DFT results

W2Mo2S7Se [Pm] by rev-vdW-DF2 → mh* (harmonic average over directions) 0.687 mₑ
Ta₂O₅ (tantalum(V) oxide) [I4/mmm] by PBE → theoretical minimum vertical band gap 1.655 eV; vs lab value: Ta2O5 (Amm2): band gap 4.0 eV (powder, diffuse reflectance)
TiPdSi2 [Pmc21] by PBE → DOS near EF (about ±0.4 eV) 0.537 states/eV per atom
SiGe [P-3m1] by GFN1-xTB (tight binding) → lowest ω_opt(Γ) (< 0 if imaginary) 47.76 1/cm
SnSiGe2 [Pmm2], at 3 GPa by PBE → lowest ω_opt(Γ) (< 0 if imaginary) 58.01 1/cm
rock salt titanium mononitride [Fm3̄m] by LDA → bulk elastic modulus 316 GPa; vs lab value: bulk modulus 325 GPa (cubic)
CoFeMn₂ [Pmm2] by PBE (remark: doubtful) → first-shell Mn bond distance (max.) 2.516 angstrom
B1 carborundum by PBE → DOS near EF (about ±0.2 eV) 0.151 states/eV per atom, ⟨vF⟩ 5.057 10⁵ m/s
Co₅FeMnPt [Pmmm], uniaxially strained by -1% along [010] by MACE-MPA-0 (machine-learned potential) → V/N 12.0 Å^3/atom
Ba6GeN2Te [P-6m2] by PBE → V/N 33.4 Å^3/atom
Co2PAs [P-6m2] by PET-OMat-S (machine-learned potential) → lowest ω_opt(Γ) (< 0 if imaginary) 124.9 1/cm
O₆PtSr₃Zn [R3̄c] by HSE06@PBE → theoretical minimum vertical band gap 4.170 eV
BN [P-6m2] by r2SCAN+rVV10 (remark: doubtful: it includes the strain energy of another functional's geometry) → energy difference ΔE with respect to the P63/mmc phase -2.75 meV atom⁻¹
Mo₃ReS₈ [Pmm2], +1.6% (010) biaxial strain by r²SCAN → DOS near EF (about ±0.4 eV) 0.311 states/eV per atom
BiSbTe₄Tl₂ [C2/m], uniaxially strained by +0.75% along [100] by PBE → E(ε) − E(0) 0.133 meV atom⁻¹, uniaxial stress (+ tensile, − compressive) 0.208 GPa
CO₂Ti₂ [I4̄m2] by LDA → V/N 11.8 Å^3/atom
AgCdIrSn [P2₁], +0.8% (100) biaxial strain by PBE → DOS near EF (about ±0.2 eV) 0.245 states/eV per atom, E(ε) − E(0) 0.813 meV atom⁻¹, average in-plane normal stress (+ tensile, − compressive) 0.999 GPa
Li₂MnO₃Rb [Pmmn] by r²SCAN → theoretical gap between occupied and unoccupied bands at the sampled k-points (may overestimate the band gap, reported as 0 below 0.1 eV) 0.75 eV
monoclinic GaInO₃ by r²SCAN → theoretical minimum vertical band gap 2.063 eV; vs lab value: band gap 3.3 eV (β-Ga2O3 type, approximate)
S₆TaTiZr, freestanding sheet by PBE+rVV10L → DOS near EF (about ±0.2 eV) 0.430 states/eV per atom
C₃GeSn₄ [P4̄m2] by PET-OMAD-S (machine-learned potential) → bulk elastic modulus 99 GPa
MoSe₂Te₂W [P3m1], 3 GPa by optB88-vdW → theoretical minimum vertical band gap 1.075 eV
rock salt lanthanum monophosphide [Fm3̄m] by PET-OMAD-S (machine-learned potential) → E_form -1.41 eV per atom; vs lab value: formation enthalpy -72.2 kcal/mol (NaCl type)
PbGeBi2 [R3m] by PBE+D3(BJ) (remark: doubtful: it relaxed to a cell whose proportions differ from the given one's by over 8%) → V/N 30.1 Å^3/atom
AuCl₂Li [R3̄m] by r2SCAN+D3(BJ) → average electron effective mass 0.39 mₑ
AlCuI₄, freestanding sheet, biaxial strain ε∥ = +0.5% by PBE+D3(BJ) → lowest ω_opt(Γ) (< 0 if imaginary) -75.25 1/cm
Al₆O [R3̄m] by PBEsol → theoretical energy gap 0.00 eV
Fe₄In₂NbTa [R3̄m], using the TaNbFe₄Al₂ cell parameters by PBE → nearest-neighbor distance averaged over all atoms 2.557 angstrom, average distance from the In site to its 8 nearest neighbors 2.558 angstrom
ScN (scandium mononitride) [F4̄3m], using the GaN cell parameters by LDA+SOC → theoretical energy gap 2.20 eV; vs lab value: unstrained ScN (rock salt, Fm-3m): band gap 1.2 eV (ARPES)
AlGaIn₂O₆ [R3] by PBE → E_form -1.92 eV per atom
Ge3SiO8 [C2/m], +2.25% uniaxial strain along [100], other dimensions held by PBEsol → average electron effective mass 0.28 mₑ
GeNbSi₃Ti₃ [Pm], uniaxially strained by -1% along [100] by PBEsol → lattice parameter a 4.363 angstrom, unit-cell edge length b 3.586 angstrom, c 7.558 angstrom, ρ_calc 5.527 g/cm^3, nearest-neighbor distance averaged over all atoms 2.584 angstrom, min. Ti–1NN distance 2.527 angstrom